Calculated properties

crystal  symmetry  system  functional  volume [Å³ per atom]  measured
Ba2TaO4  I4/mmm, tetragonal  at 4 GPa  SevenNet-0 (machine-learned potential)  16  -
Zr2SSe2Te  Pm, monoclinic  -  vdW-DF3-opt2  26  -
CdHgZn3Te5  R3m, rhombohedral  -  Stillinger-Weber (force field)  30  -
In4SbN3  Pm-3m, cubic  -  LAK  18  -
SbNbO4  Cmc21, orthorhombic  -  HSE06  14  SbNbO4 (Pna21): volume 13.47 Å³/atom (diffraction)
Mg2Sc6O  Fm-3m, cubic  -  LDA  19  -
Cs2AuI  R-3m  -  PBEsol  50  -
CdZn2In2O6  R3m, rhombohedral  at 10 GPa  Hartree-Fock  13  -
Ga2TeS  R3m, rhombohedral  at 2 GPa  rev-vdW-DF2  25  -
Sr4CdHgAs4  Cm, monoclinic  -1% (001) biaxial strain  PBEsol  28  -
Li4HfPtO6  C2, monoclinic  -  HSE06  10  -
BeMgSnSiP4  I-4, tetragonal  -  PBEsol  20  -